First-principles data

Formula & Space group & System & Theory & Result & measured \\
\hline
AlN (aluminum nitride) & - & uniaxial strain ε = -1.5% along [11-20] & MEAM (force field) & volume 10.4 Å³/atom & unstrained AlN (P63mc): volume 10.43 Å³/atom (diffraction) \\
InNO$_4$ & P3$_2$21, no. 154 & uniaxial strain ε = -3% along [11-20] & PBE & calculated smallest direct gap 1.985 eV & - \\